DFT results

crystal	space group	case	method	remark	result	measured
rock-salt AgCl	Fm-3m, No. 225	+2% biaxial strain in the (001) plane	PBE+D3(BJ)	-	lowest zone-centre optic mode frequency (negative when imaginary) 90.54 cm^-1; direction-averaged optical dielectric constant 5.065; direction-averaged n(0) 2.251; linear birefringence (e-ray index minus o-ray index) 0.069	unstrained AgCl (Fm-3m): electronic permittivity = 4.04 (square of refractive index), refractive index = 1.98 (approximate, over main infrared transmission range)
Au	-	-	MS2	-	atomic volume 16.9 Å³ per atom	volume = 16.96 Å³/atom (diffraction)
cubic Ge5N8Si	F-43m, No. 216	+4.5% uniaxial strain along [111], other dimensions held	PET-OMat-S (machine-learned potential)	-	E_strained − E_unstrained 30.59 meV/atom; σ_uniaxial (tensile > 0) 20.94 GPa	-
SnGeSSe	R3m	-	DFT-PBEsol	-	atomic volume 22.8 Å³ per atom	-
A15 V3Pb	Pm-3n	-	DFT (r2SCAN)	-	ρ 9.588 g cm⁻³; mean NN distance 2.572 angstrom; lattice parameter along the a axis 4.996 angstrom; mean distance d_avg of the 12 nearest atoms from the Pb site 2.793 angstrom	a = 4.937 Å (diffraction)
trigonal chromium nickel telluride (CrNiTe2)	P-3m1, No. 164	-	DFT-PBE	doubtful: it includes the strain energy of another functional's geometry	E_f -0.08 eV per atom	-
tetragonal rhenium technetium oxide (ReTcO6)	P4/mmm, No. 123	-	optB88-vdW	without LO-TO splitting	ω_max(Γ) 890 cm^-1	-
tetragonal strontium aluminum titanium oxide (SrAl2TiO6)	I-42m, No. 121	-	LAK	-	electron effective mass 1.44 m₀	-